* PbAl2O4 (lead aluminate) in Cm: PBE average volume per atom 14.2 Å3/atom [measured: PbAl2O4 (P1): volume = 14.14 Å³/atom (diffraction)]
* ScCrO3 (scandium chromite) in R3c, double counting: following, kelvin: 600: PBEsol+DMFT at 600 K magnetic-ion contribution to the states at the poorer edge of the DMFT gap (0 if there is no gap or a wide band sets it) 75 %, average long-lived magnetic moment of the Cr atoms from DMFT 2.9 μ_B
* Bi1 Cd1 Cl1 O2 in P4mm: rev-vdW-DF2 E_f -1.30 eV per atom
* Ga4 Sr1 in I4/mmm: PBE average volume per atom 21.8 Å3/atom [measured: volume = 21.22 Å³/atom (120 K, diffraction)]